Computed values

RbHgTlCl6 in P312 / HISS (remark: doubtful) / hole eff. mass (directional harmonic avg.): 3.671 m_0
Hg2SiTe4 in I-42m, (101) surface, 11.1 Å film / r²SCAN+rVV10+SOC / computed smallest direct gap: 1.412 eV
Ca2Cu2AsSb in P-6m2, neutral As_i, 24-atom cell / r²SCAN / maximum change in position of a host atom: 1.230 Å
LiBaBO3 in P21/c, Zn substituting for B, 1 in 8 / WC / net μ_spin per cell: 0.994 Bohr magnetons / maximum local spin moment: 0.297 Bohr magnetons
Ag11CuSn3Sb in Pmm2, neutral V_Ag (site 6 of 6), 32-atom cell, from the pure elements / r²SCAN / energy of formation: 0.41 eV
Rb2CdSbH in P21/m, (010) surface, 7.1 Å film / vdW-DF2 / electron affinity: 2.49 eV
Ruddlesden-Popper Sr2TiO4, (100) surface, 7.7 Å film / r²SCAN / computed band gap: 2.71 eV; vs experimental value: bulk Sr2TiO4 (I4/mmm): band gap 3.52 eV (powder, 295 K, diffuse reflectance)
LuPt2Si2 in P4/nmm, Hf substituting for Lu, 1 in 8 / HSE (remark: doubtful: it includes the strain energy of another functional's geometry) / substitution energy E_sub: 1.16 eV
LiBa2AlS4 in P21/m, Cl_S (site 1 of 3), 1 in 16 / r²SCAN-L (remark: doubtful: it includes the strain energy of another functional's geometry) / substitution energy E_sub: 1.02 eV
Ti3Pd2Al2 in R-3m, neutral V_Ti (next to 6 Al, 6 Pd and 2 Ti), 28-atom cell / r²SCAN / mean radial displacement of the defect's first coordination shell (positive outward): -0.018 Å / maximum change in position of a host atom: 0.282 Å
RaSr2S3 in P-3m1 / GGA-PBEsol / second-order elastic constant C13: 34.75 GPa / second-order elastic constant C33: 81.22 GPa / second-order elastic constant C44: 38.88 GPa / Poisson's ratio (Voigt–Reuss–Hill average): 0.249 / v_L (polycrystal): 4.318 km s⁻¹ / aggregate shear-wave velocity V_S: 2.496 km s⁻¹
WPd3Au in Cm / r²SCAN / V/N: 15.3 A^3/atom
rutile VO2 in P42/mnm, (101) surface, 4.8 Å film / HSE (remark: doubtful) / electron affinity: 4.84 eV
BiSbSeTe2 in P2/m / BLYP+D3 (remark: doubtful: it includes the strain energy of another functional's geometry) / mixing enthalpy with respect to R-3m Sb2SeTe2 and R-3m Bi2SeTe2: 0.740 meV per atom
CV2 in Pbcn, (110) surface, 3.5 Å film / HSEsol / average DOS within approximately ±0.2 eV of the Fermi level: 0.330 states/eV per atom
Al2GeTe in I-42d, (110) surface, 14.8 Å film / HSE / mean NN distance: 2.515 Å / separation of the film's two opposite outermost atomic planes: 13.54 Å / smallest interatomic separation: 2.437 Å
Hf3ZrSe6Te2 in Cm, sheet, 1 layer / r²SCAN (remark: doubtful: it includes the strain energy of another functional's geometry) / E_form: -1.40 eV atom⁻¹
GaAl4P4As in Imm2 / SevenNet-0 (machine-learned potential) / compression modulus: 83 GPa
In3Al3As4Sb2 in P2, Mg_In (next to 2 As and 2 Sb), 1 in 6 / WC (remark: doubtful: it includes the strain energy of another functional's geometry) / substitution energy E_sub: 0.02 eV
Pt5InBi in P4/mmm, Cd substituting for Bi, 1 in 4 / MS-B86bl / average DOS within approximately ±0.4 eV of the Fermi level: 0.489 states/eV per atom
Y2Ni4AlSi3 in P-4m2, neutral V_Si (4-fold site), 30-atom cell, from the pure elements / r²SCAN+SOC (remark: doubtful: it includes the strain energy of another functional's geometry) / energy of formation: 3.51 eV
CeOs2Si2 in I4/mmm, (100) surface, 4.2 Å film / GGA-PBEsol / computed band gap: 0.00 eV
U4Ir4TlIn in P4/m / HSE / net magnetization: 0.84 μB per atom
Zr2SeTe3 in P-3m1, sheet, 2 layers / HISS / IP: 5.27 eV